crystal  symmetry  system  measured  theory  remark  result
AuZn2  I4/mmm  +0.75% uniaxial strain along [110]  -  vdW-DF-cx  -  density of states N(E) averaged over approximately EF ± 0.2 eV 0.236 states/eV per atom; average Fermi velocity 12.05 10⁵ m/s
CoPt3GeSi3  Pm  -1% biaxial strain in the (010) plane  -  r2SCAN+rVV10  -  density of states N(E) averaged over approximately EF ± 0.2 eV 0.255 states/eV per atom; total energy per atom referenced to zero strain 2.321 meV/atom; avg. in-plane stress (+ = tension) -2.532 GPa
HfSi2CGe2  P3m1  -  -  DFT-PBEsol  -  density of states N(E) averaged over approximately EF ± 0.2 eV 0.409 states/eV per atom
VTaSi2  Pmmm  at 5 GPa  -  revPBE  -  density of states N(E) averaged over approximately EF ± 0.2 eV 0.565 states/eV per atom
PtCoOSe  R3m  -  -  DFT-PBEsol  doubtful  density of states N(E) averaged over approximately EF ± 0.2 eV 0.498 states/eV per atom; average Fermi velocity 2.803 10⁵ m/s
RuAg  Cmmm  on the lattice of CoAg  -  DFT-PBEsol  -  density of states N(E) averaged over approximately EF ± 0.2 eV 1.370 states/eV per atom; average Fermi velocity 3.476 10⁵ m/s
Mn3BN3  P4/mmm  -  -  DFT-PBEsol  -  density of states N(E) averaged over approximately EF ± 0.2 eV 0.646 states/eV per atom; electron spin polarization in an energy window around EF -14.78 %; largest local spin magnetic moment μ_spin 2.449 μB
Ta4NbN5  Amm2  -  -  LAK  -  density of states N(E) averaged over approximately EF ± 0.2 eV 0.027 states/eV per atom
La2MoN2O2  P-6m2  at 6 GPa  -  LAK  -  density of states N(E) averaged over approximately EF ± 0.2 eV 0.123 states/eV per atom; largest local spin magnetic moment μ_spin 1.213 μB
NaNiSe2  C2/c  +1% biaxial strain in the (001) plane  -  DFT-PBE  -  density of states N(E) averaged over approximately EF ± 0.2 eV 0.801 states/eV per atom; total energy per atom referenced to zero strain 0.768 meV/atom; avg. in-plane stress (+ = tension) 0.503 GPa
EuNb2O6  P4/mmm  +1% uniaxial strain along [001]  -  DFT-PBEsol  doubtful  density of states N(E) averaged over approximately EF ± 0.2 eV 0.552 states/eV per atom; electron spin polarization in an energy window around EF 80.26 %
TiZrMo4  F-43m  at 10 GPa  -  DFT-PBEsol  -  density of states N(E) averaged over approximately EF ± 0.2 eV 0.564 states/eV per atom
NiCdPb8  C222  -  -  DFT-r2SCAN  -  density of states N(E) averaged over approximately EF ± 0.2 eV 0.501 states/eV per atom
niobium(IV) oxide  I4_1/amd  -1% uniaxial strain along [110]  -  DFT-r2SCAN  -  density of states N(E) averaged over approximately EF ± 0.2 eV 0.235 states/eV per atom; total energy per atom referenced to zero strain 0.971 meV/atom; uniaxial stress (tension positive) -2.473 GPa
Ge7C  P3m1  -  -  optB88-vdW  doubtful  density of states N(E) averaged over approximately EF ± 0.2 eV 0.076 states/eV per atom
NaLiSc2Te4  P4/mmm  -  -  DFT-r2SCAN  doubtful  density of states N(E) averaged over approximately EF ± 0.2 eV 0.080 states/eV per atom
Ba3Al2Pb2  Immm  -  -  DFT-PBEsol  -  density of states N(E) averaged over approximately EF ± 0.2 eV 0.386 states/eV per atom
PtTe  R-3m  -  -  optB86b-vdW  -  density of states N(E) averaged over approximately EF ± 0.2 eV 0.475 states/eV per atom; average Fermi velocity 8.393 10⁵ m/s
PtPdSi  F-43m  +3% biaxial strain in the (001) plane, other dimensions held  -  DFT-PBE  -  density of states N(E) averaged over approximately EF ± 0.2 eV 0.457 states/eV per atom; average Fermi velocity 6.746 10⁵ m/s; avg. in-plane stress (+ = tension) 9.616 GPa
Sr2ZrNbO6  P4/mmm  -  -  DFT-PBEsol  -  density of states N(E) averaged over approximately EF ± 0.2 eV 0.250 states/eV per atom
ZnB4Ge  Pmmm  -  -  DFT-PBE  -  density of states N(E) averaged over approximately EF ± 0.2 eV 0.210 states/eV per atom
PtNi3In4  R3  -  -  WC  -  density of states N(E) averaged over approximately EF ± 0.2 eV 0.419 states/eV per atom
Ga2TeS  R-3m  -1% biaxial strain in the (10-10) plane  -  DFT-r2SCAN  -  density of states N(E) averaged over approximately EF ± 0.2 eV 0.355 states/eV per atom; average Fermi velocity 8.986 10⁵ m/s; total energy per atom referenced to zero strain 0.665 meV/atom; avg. in-plane stress (+ = tension) -0.140 GPa
rock-salt indium(II) telluride  -  at 2 GPa  -  DFT-PBEsol  -  density of states N(E) averaged over approximately EF ± 0.2 eV 0.426 states/eV per atom; average Fermi velocity 10.84 10⁵ m/s
Ga4C  P-43m  at 2 GPa  -  DFT (LDA)  -  density of states N(E) averaged over approximately EF ± 0.2 eV 0.316 states/eV per atom
ZrNbTa2Si2  Amm2  at 6 GPa  -  DFT-r2SCAN  -  density of states N(E) averaged over approximately EF ± 0.2 eV 0.629 states/eV per atom
Ru2Cu  P4/mmm  -  -  DFT-PBEsol  -  density of states N(E) averaged over approximately EF ± 0.2 eV 1.512 states/eV per atom; average Fermi velocity 3.769 10⁵ m/s
iridium  -  -  shear modulus = 220 GPa (298 K), Young's modulus = 528 GPa, C11 = 580 GPa (single crystal, 300 K), C12 = 242 GPa (single crystal, 300 K)  DFT-PBE  -  density of states N(E) averaged over approximately EF ± 0.2 eV 0.951 states/eV per atom; average Fermi velocity 7.673 10⁵ m/s; shear modulus (VRH average) 220.9 GPa; Young's modulus E in the Hill approximation 547.8 GPa; elastic modulus C11 585.0 GPa; elastic modulus C12 233.5 GPa
TiTaRe2  Pmmm  +2% biaxial strain in the (010) plane, other dimensions held  -  DFT-PBEsol  -  density of states N(E) averaged over approximately EF ± 0.2 eV 0.520 states/eV per atom; total energy per atom referenced to zero strain 21.12 meV/atom; avg. in-plane stress (+ = tension) 10.82 GPa
MgHg2ZnO4  Pmmm  -  -  DFT-PBEsol  -  density of states N(E) averaged over approximately EF ± 0.2 eV 0.166 states/eV per atom
Co2NBr  P3m1  -  -  DFT-r2SCAN  -  density of states N(E) averaged over approximately EF ± 0.2 eV 0.508 states/eV per atom; average Fermi velocity 2.047 10⁵ m/s; electron spin polarization in an energy window around EF 64.31 %; largest local spin magnetic moment μ_spin 1.933 μB
Hf2Ti2C3N  R3m  -  -  TPSS  -  density of states N(E) averaged over approximately EF ± 0.2 eV 0.182 states/eV per atom